Computed values

With HSE, we obtain for the (110) surface of La3GaO (space group P4/mmm) (8.0 Å film) a calculated band gap of 0.00 eV.

Calculations on Ni5Si (space group Cmmm) with AM05 yield a calculated band gap of 0.00 eV.

With HSE06+D3(BJ), we obtain for a nanosheet of W3Mo2S5Se5 (space group Cm, no. 8) (1 layer) a calculated band gap of 2.07 eV.

With GAM, we obtain for NbCu2Zn3 (110) (space group P4/mmm, no. 123) (4.0 Å film) a calculated band gap of 0.00 eV.

Calculations on a nanosheet of HfTiSe4 (space group C2/m, no. 12) (1 layer) with HSE12 yield a calculated band gap of 0.86 eV.

Calculations on CsO2Cl (100) (space group Cmcm, no. 63) (16.2 Å film) with r²SCAN yield a calculated band gap of 2.87 eV.

With HSE, we obtain for Zr2CoGe2 (010) (space group C2/m, no. 12) (3.9 Å film) a calculated band gap of 0.00 eV.

With HSE, we obtain for the (001) surface of AuAgSn2 (space group P21/m) (14.1 Å film) a calculated band gap of 0.00 eV.

With HSE, we obtain for Sc4Ru3Si (110) (space group P4/mmm, no. 123) (9.1 Å film) a calculated band gap of 0.00 eV.

Calculations on the (001) surface of TaNb4 (space group I4/m) (9.8 Å film) with HSE yield a calculated band gap of 0.00 eV.

Calculations on Cu2AlGaSeTe3 (space group Cm, no. 8) with HSE yield a calculated band gap of 0.69 eV.

With HSE, we obtain for V8Ru (110) (space group I4/mmm, no. 139) (6.3 Å film) a calculated band gap of 0.00 eV.

With HISS+SOC, we obtain for the (010) surface of Ga5AlP4As2 (space group Cm) (17.5 Å film) a calculated band gap of 1.90 eV.

Calculations on BeZn2Te3 (100) (space group Imm2, no. 44) (6.3 Å film) with HSE yield a calculated band gap of 2.29 eV.

With DFT-LDA, we obtain for KCN (space group Cc, no. 9) a calculated band gap of 5.31 eV.

With PBEsol+DMFT, we obtain for TiTe2 (space group R-3m) a calculated band gap of 0.00 eV. Measurements on TiTe2 (P-3m1) find a band gap of 0 eV (metallic, no gap).

Calculations on the (001) surface of RuO2 (space group C2/m) (10.8 Å film) with TM yield a calculated band gap of 0.00 eV. As measured, bulk RuO2 (rutile, P42/mnm) has a band gap of 0 eV (metallic, no gap).

With HSE, we obtain for TiGeO4 (100) (space group I-4m2, no. 119) (7.4 Å film) a calculated band gap of 4.62 eV.

Calculations on VRuNiGa (100) (space group I-4m2, no. 119) (7.6 Å film) with HSE yield a calculated band gap of 0.00 eV.

With HSE06+D3, we obtain for a nanosheet of BiRhBr6 (space group C2, no. 5) (1 layer) a calculated band gap of 2.85 eV.

With HSE, we obtain for AgF (10-10) (space group P6_3/mmc, no. 194) (13.2 Å film) (remark: doubtful) a calculated band gap of 1.03 eV. When bulk AgF (phase not stated) is measured, the band gap is 2.8 eV (single crystal, indirect).

Calculations on a nanosheet of MgTe (space group R-3m, no. 166) (1 layer) with HSE12 yield a calculated band gap of 4.01 eV. Measurements on bulk MgTe (phase not stated) find a band gap of 3.5 eV (approximate value).

Calculations on Hf2Ta4SiGe3 (space group Amm2, no. 38) with AM05 yield a calculated band gap of 0.00 eV.

With r²SCAN+D3(BJ)-ATM, we obtain for Ti4RhPd (110) (space group P4/mmm, no. 123) (8.6 Å film) a calculated band gap of 0.00 eV.

With GGA-PBEsol, we obtain for BaAgGaGe2 (space group I-4m2, no. 119) a calculated band gap of 0.00 eV.

Calculations on TaIr2 (space group I4_1/amd, no. 141) with HSE yield a calculated band gap of 0.00 eV.

With PBEsol+DMFT, we obtain for ScCoPtGa (space group F-43m, no. 216) a calculated band gap of 0.00 eV.

Calculations on RuRh (space group P-3m1, no. 164) with HSE yield a calculated band gap of 0.00 eV.

With OFR2, we obtain for Pd4Au3In2 (space group C2/m, no. 12) a calculated band gap of 0.00 eV.

With HSEsol, we obtain for ScNbCo2Sb2 (space group Pmn2_1, no. 31) a calculated band gap of 1.22 eV.

Calculations on a (100) thin film of AgZnVO4 (about 8 Å thick, with S for the outermost O) with HSE yield a calculated band gap of 2.66 eV.

With TASK, we obtain for W6Nb3Mo3Pt4 (space group Fmm2, no. 42) a calculated band gap of 0.00 eV.